DFT results

With LDA, we obtain for TiSiC2 [P3m1] (ε_biax = -1.5% in the (0001) plane) a hole eff. mass (directional harmonic avg.) of 0.717 m₀.

Calculations on zinc-blende hafnium nitride with optB88-vdW yield a DOS within ~0.2 eV of EF of 0.328 states/eV per atom and a ⟨vF⟩ of 7.270 10⁵ m/s.

With GFN1-xTB (tight binding), we obtain for WMo3S4Se4 [Pm] (-3% biaxial strain in the (001) plane, other dimensions held) (remark: doubtful: it relaxed to a cell whose proportions differ from the given one's by over 8%) an electron effective mass m* of 0.70 m₀.

Calculations on stannite copper cadmium tin sulfide with SevenNet-0 (machine-learned potential) yield an atomic volume of 21.8 Å^3/atom.

Calculations on zinc oxide [P4/nmm] with rVV10 yield an atomic volume of 13.8 Å^3/atom. Experiment gives ZnO (P63mc) a volume of 11.90 Å³/atom (293 K, diffraction).

With GGA-PBE, we obtain for dwornikite (H2NiSO5) (-1% [001] uniaxial strain) (remark: doubtful) a hole eff. mass (directional harmonic avg.) of 4.481 m₀.

With r²SCAN, we obtain for stannite copper manganese tin sulfide [I-42m] a magnetic moment of 0.62 Bohr magnetons per atom. In the lab, Cu2MnSnS4 (I-42m) shows a saturation moment per atom of 0.5875 μB (in a saturating field, 1.4 K, vibrating-sample magnetometry).

With GW (G0W0 from PBEsol), we obtain for TiGeO4 [Cmmm] a calculated energy band gap of 2.81 eV.

Calculations on Ga3Al2P5 [R3m] with PET-OMat-S (machine-learned potential) yield an atomic volume of 20.9 Å^3/atom.

With GGA-PBEsol, we obtain for Hg2TeS [Ima2] a formation enthalpy of 0.09 eV per atom.

Calculations on CsPbBrCl2 [P4/mmm] (-3% biaxial strain in the (100) plane, other dimensions held) with r²SCAN (remark: doubtful: the result may have an error that comes from the set-up or the analysis) yield an electron effective mass m* of 0.23 m₀.

With GGA-PBEsol, we obtain for a sheet of TlGaS2 (+2% biaxial strain in its plane) a calculated min. direct gap of 1.113 eV.

With GGA-PBE, we obtain for PtAgSn2 [P-3m1] a C13 of 59.03 GPa, a C33 of 121.7 GPa, a C44 of 33.31 GPa, a polycrystalline Poisson's ratio ν (Hill average) of 0.368, a polycrystalline P-wave velocity of 3.304 km/s and a polycrystalline transverse sound velocity of 1.512 km/s.

Calculations on WMoTe4 [P-6m2] (1 GPa) with HSE yield a calculated min. direct gap of 1.404 eV.

Calculations on a 2D sheet of CrGaS2Br2 with MACE-MPA-0 (machine-learned potential) yield an average in-plane Young's modulus Y2D of 56.85 N/m.

Calculations on InGa4AlAs6 [R3] (with the lattice vectors of InGa4AlP6) with GGA-PBEsol yield an electron effective mass m* of 0.10 m₀.